| compound | space group | case | method | remark | result | experimental value |
|---|---|---|---|---|---|---|
| 1T-CrTe2 | - | - | rVV10 | - | net moment 0.82 μB per atom | saturation moment per atom 0.5667 μB |
| LiCuS2 | Pnnm | - | MACE-MPA-0 (machine-learned potential) | - | volume 17.0 Å³ per atom | - |
| Si-III | - | - | PET-OMat-S (machine-learned potential) | - | Vickers hardness (empirical estimate) 7.691 GPa; longitudinal speed of sound in a polycrystal 7.706 km/s; transverse speed of sound in a polycrystal 4.485 km/s; elastic Debye temperature 560.9 K | Debye temperature 517 K (polycrystal, calorimetric, low-temperature heat capacity); Si (Fd-3m): longitudinal speed of sound 9 km/s (293 K), transverse speed of sound 5.4 km/s; Si (diamond, Fd-3m): Knoop hardness 1150 kgf/mm² (300 K) |
| trigonal WNbSSe3 | P3m1, #156 | - | rev-vdW-DF2 | - | density of states within about 0.2 eV of the Fermi level 0.534 states/eV per atom | - |
| monoclinic MgZnSi2N4 | P21, #4 | - | HSE06@PBE | - | computed band gap 5.16 eV | - |
| monoclinic GeSi3O8 | C2, #5 | at 4 GPa | DFT-LDA | - | computed smallest direct gap 4.714 eV | - |
| tetragonal Cr2P | I41/amd, #141 | same cell size and shape as Mo2P | revPBE | - | density of states within about 0.2 eV of the Fermi level 0.726 states/eV per atom; spin polarisation near the Fermi level 31.88 %; largest spin moment on one atom 3.033 μB | - |
| rhombohedral In2Ga2P3As | R3m, #160 | - | DFT (PBEsol) | doubtful: the gap is so narrow that the bands may be inverted | mean electron mass 0.04 electron masses | - |
| trigonal Tl4V2O7 | P-3m1, #164 | +2% strain applied along the [1-100] axis | DFT (PBE) | doubtful | mean electron mass 1.33 electron masses | - |
| tetragonal HfZr4O10 | I4/m, #87 | -0.75% (001) biaxial strain | DFT (PBEsol) | - | strain normal to the (001) plane 0.299 % | - |
| β-GaSe | P63/mmc, #194 | - | DFT-LDA | without LO-TO splitting | top optical phonon 313 cm⁻¹ | highest zone-centre phonon 306.4 cm⁻¹ (hexagonal layered (beta), single crystal, Raman scattering) |
| orthorhombic HfVN2 | Imm2, #44 | same cell size and shape as NbVN2 | DFT (PBEsol) | - | mean distance to the nearest neighbour 2.089 Å; mean distance from the Hf site to its 6 nearest neighbours 2.152 Å | - |
| tetragonal GaAl6Sb7 | I-4m2, #119 | +1% (001) biaxial strain | DFT (PBEsol) | - | mean electron mass 0.14 electron masses | - |
| rhombohedral Sb2Se2Te | R3m, #160 | +1% (0001) biaxial strain | HSE06 hybrid DFT | doubtful: the step to a band edge, which was taken from another method's bands, may not hold here | computed band gap 0.21 eV | - |
| rhombohedral Au4InBi | R3, #146 | +1.5% strain applied along the [0001] axis | DFT (PBEsol) | - | lowest optical phonon at the zone centre (negative if imaginary) -28.47 cm⁻¹ | - |
| Nb2CuAl | Pmmm | +1% biaxial strain in the (001) plane | PET-MAD-S 1.6 (machine-learned potential) | - | energy relative to the unstrained cell 2.698 meV/atom; mean in-plane stress, positive in tension 2.607 GPa | - |
| hexagonal LaNi2Si3 | P6/mmm, #191 | - | PET-OMat-S (machine-learned potential) | - | shear modulus (Hill average) 54.86 GPa; Young's modulus (Hill average) 142.8 GPa; elastic constant C11 181.2 GPa; elastic constant C12 100.3 GPa; elastic constant C13 68.85 GPa; elastic constant C33 244.8 GPa | - |
| B2 LiAu | - | +2.4% shear, axes [001] and [110] | PET-OMat-S (machine-learned potential) | - | energy relative to the unstrained cell 1.014 meV/atom; shear stress 0.892 GPa | - |
| Li2TaNbO6 | R-3 | +2% biaxial strain in the (0001) plane, other dimensions held | DFT (PBE) | - | mean electron mass 0.58 electron masses | - |
| tetragonal Ba2BiNbO6 | P4/mmm, #123 | at 4.5 GPa | DFT (PBE) | - | volume 15.6 Å³ per atom | - |
| triclinic Zn4SnGeSi2N8 | P1, #1 | - | PET-OMAD-S (machine-learned potential) | - | volume 11.3 Å³ per atom | - |
| cristobalite-type BAsO4 | I-4, #82 | - | DFT (PBEsol) | - | volume 11.6 Å³ per atom | volume 11.26 Å³/atom (diffraction) |
| BaCaTi2O6 | P4mm | +3% biaxial strain in the (001) plane | DFT (PBE) | - | mean in-plane stress, positive in tension 4.931 GPa | - |
| Ag5PS4Cl2 | Amm2 | +1.6% biaxial strain in the (010) plane, other dimensions held | DFT (PBE) | - | lowest optical phonon at the zone centre (negative if imaginary) 18.84 cm⁻¹; mean electronic relative permittivity 6.096; long-wavelength refractive index (mean over directions) 2.469 | - |